DFT results

C14 ScFe2; r2SCAN+rVV10; volume: 14.4 Å3/atom [lab value: ScFe2 (Fd-3m): volume = 14.53 Å³/atom (diffraction)]
NaIn(TeO3)2 in Pbca, orthorhombic; optB86b-vdW; volume: 15.0 Å3/atom [lab value: volume = 14.96 Å³/atom (298 K, diffraction)]
orthorhombic PdSe2; optB88-vdW; volume: 22.2 Å3/atom [lab value: volume = 21.20 Å³/atom (diffraction)]
CsCuS6 in P-1, triclinic; HSE06; volume: 28.3 Å3/atom [lab value: volume = 25.24 Å³/atom (diffraction)]
CsH2PO4 in P21/m; HSE06+D3; volume: 14.1 Å3/atom [lab value: volume = 14.67 Å³/atom (diffraction)]
GdNi in Cmcm; PBE0; volume: 20.6 Å3/atom [lab value: volume = 20.66 Å³/atom (diffraction)]
ThOTe in P4/nmm; r2SCAN+rVV10; volume: 21.7 Å3/atom [lab value: volume = 21.47 Å³/atom (diffraction)]
YNiGe3 in Cmmm, orthorhombic; r²SCAN; volume: 17.9 Å3/atom
Sr2Si5N8 in Pmn21, orthorhombic; PBEsol; volume: 12.1 Å3/atom
inverse Heusler Fe2CoSi in F-43m, cubic; BLYP; volume: 11.5 Å3/atom
LiGdF4 in I41/a, tetragonal; optB88-vdW; volume: 12.5 Å3/atom
Cu3N in Pm-3m, cubic; OFR2; volume: 13.4 Å3/atom [lab value: volume = 13.87 Å³/atom (diffraction)]
Na5Al3F14 in P4/mnc; optB86b-vdW; volume: 11.7 Å3/atom [lab value: volume = 11.63 Å³/atom (diffraction)]
C15 ScIr2 in Fd-3m; rev-vdW-DF2; volume: 16.7 Å3/atom [lab value: volume = 16.53 Å³/atom (diffraction)]
L21 Co2FeGa; PBE+D3; volume: 11.3 Å3/atom [lab value: volume = 11.80 Å³/atom (diffraction)]
rock-salt LaS; PBE+D3; volume: 24.6 Å3/atom [lab value: volume = 24.24 Å³/atom (diffraction)]